{"compound": "Bi2 Cd1 S4", "system": "two-dimensional crystal", "method": "r2SCAN", "valence band maximum below the vacuum level [eV]": 6.41}
{"compound": "BiSBr (bismuth sulfide bromide)", "system": "two-dimensional crystal", "method": "PBEsol", "remark": "without LO-TO splitting", "highest phonon wavenumber at q = 0 (without LO–TO splitting) [cm^-1]": 239}
{"compound": "Mo2 S3 Se1", "system": "two-dimensional crystal, uniaxially strained by +1.5% along a shortest lattice vector, transverse dimensions unchanged", "method": "r2SCAN", "remark": "doubtful", "electron affinity [eV]": 4.21}
{"compound": "SiO2 (silicon dioxide)", "space_group": "I4/mmm, no. 139", "system": "[100] axis strained uniaxially by -1%", "method": "SCAN", "calculated direct gap E_g,dir [eV]": 6.004, "experiment": "unstrained SiO2 (P42/mnm): optical gap = 8.75 eV (single crystal, 290 K, optical absorption threshold)"}
{"compound": "Fe2 S1 Se1", "space_group": "P4mm, no. 99", "method": "LDA", "remark": "doubtful", "average DOS within approximately ±0.2 eV of the Fermi level [states/eV per atom]": 0.613, "mean carrier speed at the Fermi energy [10⁵ m/s]": 2.877}
{"compound": "Cd1 O6 Zn5", "space_group": "Pmm2, no. 25", "system": "under biaxial strain of +1.6% in the (001) plane", "method": "PBE", "atomic volume [Å^3/atom]": 13.1}
{"compound": "Ge1 O6 Si2", "space_group": "C2, no. 5", "system": "under biaxial strain of +0.8% in the (010) plane", "method": "rigid-ion Morse (force field)", "remark": "without LO-TO splitting", "highest phonon wavenumber at q = 0 (without LO–TO splitting) [cm^-1]": 1050}
{"compound": "Ba2 O9 Sr1 Ti3", "space_group": "Amm2, no. 38", "method": "PBE0", "calculated electronic band gap [eV]": 4.24}